compound  space group  case  functional  remark  result  experiment
Fe<sub>9</sub>Ge<sub>2</sub>Lu  I4<sub>1</sub>/amd  -  PBE  -  largest single-site spin moment (m<sub>max</sub>) 2.260 μ_B  -
dolomite-type Mg<sub>0.5</sub>Cd<sub>0.5</sub>CO<sub>3</sub>  R-3  -  MACE-MPA-0 (machine-learned potential)  -  E<sub>form</sub> -1.87 eV per atom  -
PtS<sub>4</sub>Sn  P3m1  -  PBE+D3(BJ)  -  static k value 15.0  -
SSeTa  R3m  -  optB88-vdW  -  E<sub>form</sub> -1.08 eV per atom  -
Pt2PdNiSi4  Pm  -  SevenNet-0 (machine-learned potential)  -  cell volume per atom 14.5 Å³ per atom  -
As<sub>2</sub>GeS<sub>2</sub>Te<sub>2</sub>  Imm2  -  r2SCAN  -  mass density 5.082 g cm⁻³; avg. NN distance r<sub>NN</sub> 2.423 Å; lattice constant a 5.427 Å; unit-cell edge length b 5.728 Å; lattice constant c 11.39 Å; mean distance d<sub>avg</sub> of the 6 nearest atoms from the As site 2.822 Å  -
BaBiNaO<sub>6</sub>Zr  F-43m  -  r2SCAN  -  E<sub>form</sub> -2.40 eV per atom  -
vacancy-ordered double perovskite potassium hexabromostannate(IV)  Fm-3m  -  r2SCAN  -  calculated E<sub>g</sub> 1.49 eV  -
ClKO<sub>3</sub> phase II  -  -  PBEsol  without LO-TO splitting  highest phonon wavenumber at q = 0 (without LO–TO splitting) 898 1/cm  ClKO3 (P21/m): highest zone-centre phonon = 982 cm⁻¹ (Raman)
CN<sub>2</sub>V<sub>3</sub>  R32  -  PBE  doubtful: it includes the strain energy of another functional's geometry  E<sub>form</sub> -0.75 eV per atom  -
YCo3  R-3m  -2.4% biaxial strain in the (0001) plane, other dimensions held  PBEsol  -  total magnetic moment per atom 0.73 μB/atom  unstrained YCo3 (R-3m): saturation moment per atom = 0.3125 μB (polycrystal, 4.2 K, magnetisation isotherms to 10 T)
Al<sub>10</sub>NbW  R-3  -  PBEsol  -  E<sub>form</sub> -0.21 eV per atom  -
Ba<sub>3</sub>O<sub>9</sub>SnTi<sub>2</sub>  P4/mmm  -  mBJ  -  directionally averaged hole effective mass (harmonic mean) 1.520 m₀  -
HfPdSi  Pnma  under +1.5% shear between [001] and [010]  PBE  -  avg. NN distance r<sub>NN</sub> 2.565 Å; minimum first-shell coordination distance d<sub>min</sub> of Hf 2.734 Å; longest Hf–neighbour distance in the first coordination sphere 3.468 Å  -
ordered InP<sub>0.5</sub>As<sub>0.5</sub>  P-4m2  -  r2SCAN  -  cell volume per atom 27.0 Å³ per atom  -
AgAu<sub>3</sub>Cu<sub>2</sub>Sn<sub>2</sub>  Pm  -  PBE  -  calculated E<sub>g</sub> 0.00 eV  -